Calculated properties

Within DFT-PBE, Au4Al5Zn3 (space group P-42m) is found to have an enthalpy of formation of -0.33 eV atom⁻¹.
Within PBE+D3(BJ), orthorhombic BaCl$_{2}$ is found to have an enthalpy of formation of -2.76 eV atom⁻¹. When it is measured, the formation enthalpy is -858.5 kJ/mol (298 K, experimental value from the JANAF tables).
Pd$_{4}$SiGe (space group P$\bar{6}$m2) was studied in DFT-PBEsol, where its V/N equals 14.2 Å^3/atom.
trirutile Fe$_{2}$TeO$_{6}$ was studied in PBE+U, where its length of lattice vector a equals 4.670 angstrom and its c-axis lattice parameter equals 9.212 angstrom. Experiment gives it a = 4.601, c = 9.087 Å (trirutile).